First-principles data

[r2SCAN] Pt2Ge3 (space group Pnma), N at an interstitial site: N binding energy (one added atom) = -1.57 eV, lattice volume expansion due to a single nitrogen interstitial = 6.2 Å^3, ΔM_tot of the cell on adding one N atom = 0.00 μB
[PET-MAD, on structures that it relaxed and DFT didn't] Co3HfSi2(1 0 0) surface (space group C2/m) (remark: on the second side of (100), with the saddle 0.65 eV below the gas): H2O dissociation barrier starting from the gas-phase molecule, with energies and relaxed structures from a machine-learned interatomic potential = 0.00 eV
[HSE06] ordered GaAs0.25P0.75 (space group P-43m): formation enthalpy = -0.50 eV per atom
[HSE06] praseodymium stannate (space group Fd-3m) (remark: without spin-orbit coupling): minimum vertical separation between the two lowest conduction bands near the CBM (HSE06, up to 5 eV) = 1.69 eV
[r2SCAN] HfSbH (space group P-6m2): formation enthalpy = -0.60 eV per atom
[r2SCAN] Nb16Ba3O23 (space group Cmmm): magnetization M = 0.00 μ_B/atom
[r2SCAN] Ti8C3N2 (space group C2/m), Fe at an interstitial site: Fe binding energy (one added atom) = -3.45 eV, lattice volume expansion due to a single iron interstitial = 11.9 Å^3, ΔM_tot of the cell on adding one Fe atom = 0.00 μB
[r2SCAN] CdPdGd (space group P-62m) (remark: the magnetic order is undecided): magnetization M = 2.50 μ_B/atom; vs observed: net moment = 2.43 μB/atom (give or take 0.1, in a field of 5 T, at 4.2 K, by magnetisation measurements)
[r2SCAN+rVV10, with faces that a learned potential relaxed and DFT didn't] ullmannite-type PdSbS: formation energy of a 5 nm nanoparticle from MLIP-relaxed slabs (no DFT relaxation) = -0.327 eV per atom
[G0W0@r2SCAN] GaSb3O6 (space group Cmc21): calculated Eg^QP (G₀W₀) = 4.52 eV
[r2SCAN] LaNi2Al3 (space group P6/mmm), (10-10) surface, no spin: surface energy γ = 1.33 J m⁻²
[HSE06] Ru2VIn (space group Fm-3m): formation enthalpy = -0.35 eV per atom
[DD-r2SCANH with spin-orbit coupling] wolframite-type scandium tantalate (space group P2/c): difference between the lowest direct and fundamental band gaps (E_dir − Eg) in DD-r2SCANH = 0.00 eV
[r2SCAN] CuHfSi2 (space group P4/nmm): calculated band gap = 0.00 eV
[G0W0 with spin-orbit coupling] InMg2AgTe4 (space group I-42m): calculated band gap = 2.14 eV
[r2SCAN+rVV10] SnNiNdH (space group Pnma): cell volume per atom = 16.5 Å³ per atom
[r2SCAN+rVV10] K6MnTe4 (space group P63mc): theoretical density = 3.11 g/cm³, decomposition energy ΔEd (compound minus competing phases) = -14 meV atom⁻¹, atomization energy per atom = 2.89 eV per atom
[r2SCAN] Pt8In (space group I4/mmm): theoretical density = 19.73 g/cm³, decomposition energy ΔEd (compound minus competing phases) = 0 meV atom⁻¹, atomization energy per atom = 5.51 eV per atom, DOS(EF) = 1.05 per eV per atom
[r2SCAN] Hf5NiSn3 (space group P63/mcm), (10-10) surface, no spin: vacuum work function = 4.34 eV
[r2SCAN+rVV10] PdMoTi2 (space group P4/mmm): theoretical density = 7.99 g/cm³, decomposition energy ΔEd (compound minus competing phases) = -48 meV atom⁻¹, atomization energy per atom = 5.50 eV per atom, DOS(EF) = 0.61 per eV per atom
[r2SCAN] Nb2C (space group P-3m1): cell volume per atom = 14.1 Å³ per atom
[r2SCAN] BaGe3O4 (space group P-62c): theoretical density = 5.12 g/cm³, decomposition energy ΔEd (compound minus competing phases) = 110 meV atom⁻¹, atomization energy per atom = 4.93 eV per atom
[r2SCAN+rVV10] MgNa6O4(10-10) surface (space group P6_3mc): surface energy γ = 0.62 J m⁻²
[RPBE] Ir3TiMg2 (space group Cmmm): RPBE ΔE_ads(*C) = 1.21 eV